Calculated properties

crystal  space group  method  calculated E_gap [eV]  expt.
orthorhombic Bi2SiO5  Cmc2_1  HSE06  4.04  -
KLaMg4P4  P2/c  HSE06  1.78  -
CaThF6  P-6m2  HSE06  7.66  -
Ba2HgAs2  Cmce  HSE06  0.65  -
La2PdH3O2  C2/m  r²SCAN  0.74  -
BaCu2Se2  I4/mmm  HSE06  1.22  BaCu2Se2 (Pnma): band gap 1.63 eV (diffuse reflectance)
MgGaSe2Br  P63mc  HSE06  1.98  -
Ba2In6Se11  P1  HSE06  1.96  -
Na2BeSnS4  Pc  HSE06 with spin-orbit coupling  3.51  -
Hg3(AsO4)I  Pc  an optimally tuned hybrid with spin-orbit coupling  2.39  -
Ag2PS3  P-31m  r2SCANh  1.13  -
NaLiGa2Te4  I-4  HSE06  2.46  -